First-principles data

According to rVV10, NbTaSnSe6 (space group P3m1) has a density of electronic states g(E) within roughly 0.2 eV on either side of the Fermi level of 0.512 states/eV per atom, a Hill shear modulus of 23.04 GPa, a Hill-averaged Young's modulus of 57.97 GPa, an elastic stiffness coefficient c11 of 113.3 GPa, an elastic stiffness coefficient c12 of 29.15 GPa and an elastic stiffness coefficient c13 of 15.84 GPa.

At the r²SCAN level, Y3Au2In (space group P4/mmm) (-2% biaxial strain in the (100) plane) (remark: without LO-TO splitting) shows a maximum zone-center phonon frequency (no LO-TO splitting) of 173 cm⁻¹.

At the N12 level, WPbO4 (space group I4_1/a, no. 88) (on the lattice of CaWO4) shows a calculated direct band gap of 2.723 eV. Experiment gives unstrained WPbO4 (I41/a) a band gap of 4.7 eV (thermoluminescence and photocurrent).

At the PET-OMat-S (machine-learned potential) level, V2GaC (space group R-3m) shows a volume of 12.2 A^3/atom.

According to r²SCAN, SnCaKRbO4 (space group P2/m, no. 10) (-1.5% biaxial strain in the (001) plane) has a longest center-to-vertex distance in the Rb coordination polyhedron of 2.892 Å and a (001) out-of-plane strain of 0.761 %.

According to MACE-MPA-0 (machine-learned potential), BaRbSb (space group P6_3/mmc, no. 194) has an E_form of -0.77 eV per atom.

According to HSE06, Ga2Al2ScN5 (space group R3m, no. 160) has a calculated direct band gap of 3.776 eV.

According to SevenNet-l3i5 (machine-learned potential), InAl5As3P3 (space group P3m1) has an elastic stiffness coefficient c44 of 26.28 GPa, a Voigt-Reuss-Hill Poisson ratio ν_VRH of 0.297, a H_V (empirical estimate) of 4.797 GPa, a polycrystalline P-wave velocity of 5.667 km s⁻¹, a transverse acoustic velocity v_T in polycrystalline form of 3.046 km s⁻¹ and a Debye temperature from elastic wave velocities of 356.4 K.

At the GGA-PBEsol level, orthorhombic PtGe (-0.75% biaxial strain in the (100) plane) shows a lowest optical phonon frequency at Γ (imaginary shown as negative) of 49.78 cm⁻¹.

At the LAK level, Ru2HfP2 (space group I4/mmm, no. 139) (remark: doubtful: it includes the strain energy of another functional's geometry) shows an E_form of -0.80 eV per atom.

At the r²SCAN level, SnGeSSe (space group Pmmn, no. 59) (at 0.5 GPa) (remark: doubtful: it relaxed to a cell whose proportions differ from the given one's by over 8%) shows a volume of 24.6 A^3/atom.

At the r²SCAN level, CuNi2Ti (space group P4/mmm, no. 123) shows a basal-plane resistivity scaling figure of merit (ρ_0λ) of 10.59 10⁻¹⁶ Ω m² and a ρ_0λ along c of 33.91 10⁻¹⁶ Ω m².

According to G0W0+BSE, NbInF6 (space group Fm-3m, no. 225) has a lowest direct exciton binding energy of 1.814 eV and an index of refraction n at a wavelength of 589 nm accounting for electron-hole attraction of 1.463.

According to optB88-vdW, SnNi6Hf (space group P4/mmm, no. 123) has an E_form of -0.32 eV per atom.

According to PET-OMat-S+D3(BJ) (machine-learned potential), TeS (space group P1, no. 1) (-3% biaxial strain in the (001) plane) has a volume of 25.5 A^3/atom.

At the r²SCAN level, Ag2PdF6 (space group P-31m, no. 162) shows a volume of 14.2 A^3/atom.